[MS2] Ga1 Ta3 (Pm-3n): electronic density of states near the Fermi level (within about 0.2 eV) = 1.376 states/eV per atom
[rigid-ion Morse (force field)] O4 Si1 Zr1 (P21): cell volume per atom = 10.2 Å^3/atom; vs measured: O4 Si1 Zr1 (I41/amd): volume = 10.90 Å³/atom (diffraction)
[rSCAN] dhcp Al, at 1.5 GPa: cell volume per atom = 15.8 Å^3/atom; vs measured: Al (Fm-3m) at ambient pressure: volume = 16.60 Å³/atom (diffraction)
[SCAN] TaWN2 (Imm2): electronic density of states near the Fermi level (within about 0.2 eV) = 0.334 states/eV per atom, average band velocity magnitude at E_F = 5.582 10⁵ m/s
[PBE+D3(BJ)] GeSiC2 (P-6m2), -0.5% uniaxial strain along [0001]: reciprocal of the direction-averaged inverse hole effective mass = 0.521 m_0
[r2SCAN+D3(BJ)-ATM] 4H-GaSe, -2.4% biaxial strain in the (0001) plane: calculated bandgap energy = 1.82 eV; vs measured: GaSe (P63mc): band gap = 3.5 eV (film, 1 layer, 77 K, scanning tunnelling spectroscopy)
[LDA] Al5 As5 B2 Sb2 (R3m): electron effective mass = 0.38 m_0
[LDA] Ge7 Si3 (R3m): electron effective mass = 0.26 m_0